Simulation summary

We ran GGA-PBE on a 2D sheet of SSeW and found that its calculated band-gap energy is 1.8 eV.
We ran DFT-LDA on CrTaTe4 [#10] (magnetic ordering: ferromagnetic) and found that its magnetic moment per atom is 0.0 μB per atom.
When InKTe2 [#140] (at the lattice parameters of TlInTe2) is calculated with HSE06@PBE, the calculated minimum direct energy gap is 1.895 eV.
When OSZr [#115] is calculated with GGA-PBEsol (remark: without LO-TO splitting), the highest Γ-point phonon frequency is 485 1/cm.
When C2Ge2HfSi3 [#156] is calculated with r2SCAN+rVV10 (remark: doubtful: it includes the strain energy of another functional's geometry), the formation energy per atom is 0.1 eV/atom.
We ran GGA-PBE on Bi2K3 [#15] and found that its formation energy per atom is -0.4 eV/atom.
We ran MACE-MPA-0 (machine-learned potential) on RuRhAl2 [P4/mmm] (-1% uniaxial strain along [110]) (remark: without LO-TO splitting) and found that its highest Γ-point phonon frequency is 361 1/cm.
When Al2AsP [#156] (uniaxial [0001] strain of -2%) is calculated with GGA-PBEsol, the lowest zone-center optical phonon frequency (negative if imaginary) is 78.13 1/cm and the relative permittivity εr (electronic contribution, averaged over directions) is 8.941.
When AsSb3 [#166] is calculated with PET-OMAD-S (machine-learned potential) (remark: without LO-TO splitting), the highest Γ-point phonon frequency is 160 1/cm.
When Al3Ga4N8Sc [#6] (uniaxial [100] strain of -2%) is calculated with mBJ, the mh* (harmonic average over directions) is 0.847 mₑ.
We ran PET-OMat-S+D3(BJ) (machine-learned potential) on InN4Y3 [#166] (+2.4% (0001) biaxial strain) and found that its energy difference ΔE with respect to the unstrained lattice is 17.51 meV/atom and its mean in-plane normal stress in the tension-positive convention is 8.057 GPa.
When AsCsFe2Si [#107] (without spin polarization) is calculated with GGA-PBEsol (remark: doubtful), the density of electronic states g(E) within roughly 0.4 eV on either side of the Fermi level is 1.049 states/eV per atom and the ΔE relative to the FM-initialized calculation is 78.26 meV per Fe atom.
When CdMg3Se8Zn4 [#6] is calculated with MACE-MPA-0 (machine-learned potential), the formation energy per atom is -0.9 eV/atom.
We ran GGA-PBE on In2AsSb [P-4m2] (-1.5% biaxial strain in the (100) plane) and found that its energy difference ΔE with respect to the unstrained lattice is 3.851 meV/atom and its mean in-plane normal stress in the tension-positive convention is -1.276 GPa.
When In2GaAlN4 [R3m] is calculated with GGA-PBEsol, the calculated band-gap energy is 0.3 eV.
We ran HSE06@PBE on a 2D sheet of Cl3Ga4N3 (uniaxially strained by +1% along a shortest lattice vector) and found that its calculated minimum direct energy gap is 3.872 eV.
We ran SevenNet-0 (machine-learned potential) on AgClNiSb [#160] (remark: doubtful: it relaxed to a cell whose proportions differ from the given one's by over 8%) and found that its formation energy per atom is -0.2 eV/atom.
When SnGe3Si2N8 [C2] is calculated with PET-MAD-S 1.6 (machine-learned potential), the arithmetic mean of the Voigt and Reuss shear moduli is 107.3 GPa and the Hill-averaged Young's modulus is 275.7 GPa.
We ran GGA-PBEsol on Ge9Pb [#5] and found that its average distance from the Ge site to its first coordination shell is 2.805 Å.
When MoPdSi3W [#38] is calculated with TPSS, the density of electronic states g(E) within roughly 0.2 eV on either side of the Fermi level is 0.740 states/eV per atom.
When Al7Co4Ni3 [#156] is calculated with SevenNet-l3i5 (machine-learned potential), the arithmetic mean of the Voigt and Reuss shear moduli is 41.78 GPa, the Hill-averaged Young's modulus is 114.1 GPa, the single-crystal elastic constant C11 is 180.0 GPa, the single-crystal elastic constant C12 is 114.2 GPa, the single-crystal elastic constant C13 is 112.5 GPa and the single-crystal elastic constant C33 is 246.5 GPa.
We ran HSE06@PBE on CuAu-ordered GaInP2 [#115] (uniaxial [110] strain of +0.75%) and found that its calculated minimum direct energy gap is 1.712 eV. Experimentally, unstrained Ga0.5In0.5P (alloy, F-43m) has a band gap of 1.9 eV (298 K, direct, random alloy (disordered Ga/In)).
When CoFe9Pt2 [#123] is calculated with r²SCAN, the magnetic moment per atom is 2.4 μB per atom.
We ran PET-OMAD-S (machine-learned potential) on MoPdGe [P4/nmm] and found that its formation energy per atom is -0.2 eV/atom.
We ran GGA-PBEsol on Si4TaTi2W [#25] (+1% (100) biaxial strain) and found that its largest Ti–ligand distance in the first coordination shell is 2.969 Å and its relative change in the (100) interplanar spacing is -1.185 %.
When Al2CoNi [#123] (+2.4% equibiaxial strain in (100), other strain components zero) is calculated with GGA-PBEsol, the average nearest-neighbour interatomic distance is 2.495 Å, the minimum distance from Co to its nearest neighbors is 2.487 Å and the largest Co–ligand distance in the first coordination shell is 2.487 Å.
We ran GGA-PBE on a 2D sheet of CoSb2Se4 (remark: doubtful) and found that its DOS spin polarization near EF is 69.14 %.
We ran GGA-PBE on Al4AsSb3 [#38] (-0.8% (001) biaxial strain) and found that its cell volume per atom is 28 Å3/atom.
When fcc Ag is calculated with r²SCAN, the cell volume per atom is 17 Å3/atom. Experiment gives it a volume of 17.05 Å³/atom (293 K, diffraction).
We ran GW (G0W0@PBE) on RbF [F-43m] and found that its calculated minimum direct energy gap is 8.425 eV. Experiment gives RbF (Fm-3m) a band gap of 10.4 eV.
We ran GGA-PBEsol on spinel MgGa2O4 [Fd-3m] (-3% biaxial strain in the (001) plane, other dimensions held) and found that its static dielectric constant κ is 9. As measured, unstrained MgGa2O4 (spinel, Fd-3m) has a static permittivity of 9.3 (maximum value among ceramics).
We ran r²SCAN on ClKO3 phase II [#160] (remark: doubtful) and found that its c-axis length is 8.504 Å.